Simulation summary

Formula, Symmetry, System, Method, Remark, Result, expt.
C6H6BrN, #11, -, r2SCAN+rVV10, doubtful, effective mass of electrons 4.14 mₑ, -
CoO3Pd, #146, R3 order with 62% unlike pairs, MACE-MPA-0 (machine-learned potential), -, mean atomic volume 10.9 Å³ per atom, -
cubic Na3SbSe4, -, at 3 GPa, GW (G₀W₀@PBE), -, calculated band gap Eg 1.81 eV, -
Al2OTe2, Imm2, -, HSEsol, -, calculated band gap Eg 3.19 eV, -
BaBiO6Rh, #163, -, HSE06 hybrid DFT, -, largest single-site spin moment (m_max) 1.141 μ_B, -
C7H5Br2NO2, P-1, -1% uniaxial strain along [010], r2SCAN+rVV10, -, mean atomic volume 11.8 Å³ per atom, "unstrained C7H5Br2NO2 (P-1): volume 12.35 Å³/atom (293 K, diffraction)"
Cl4KSb, #12, -, r2SCAN+D3(BJ), -, d_avg (Cl site to first-shell neighbours) 2.679 Å, -
Al5SiSr4, #38, -, r2SCAN meta-GGA, -, mean atomic volume 29.4 Å³ per atom, -
Mo2Nb3W2, #166, -, HISS, -, density of states N(E) averaged over approximately EF ± 0.2 eV 0.455 states/eV per atom, -
ordered AlP0.875As0.125, #42, on the lattice of Ga8P7As, HSE06 hybrid DFT, -, calculated lowest direct band-gap energy E_dir 2.220 eV, -
CoZr4N5, I4/m, no spin, DFT-LDA, -, density of states N(E) averaged over approximately EF ± 0.4 eV 0.622 states/eV per atom, -
Te5Ti, #65, -, AM05, doubtful: it includes the strain energy of another functional's geometry, enthalpy of formation -0.18 eV atom⁻¹, -
β-PbO, Pbcm, -, r2SCAN+rVV10, -, effective mass of electrons 0.33 mₑ, -
WRuCoAl, Pmmm, -, DFT-LDA, -, net magnetic moment μ 0.35 μB/atom, -
Kr, #229, at 4 GPa, HSE06+D3, -, mean atomic volume 33.9 Å³ per atom, -
C6H10S2, #14, -0.75% biaxial strain in the (001) plane, r2SCAN+D3(BJ), -, mean atomic volume 10.4 Å³ per atom, -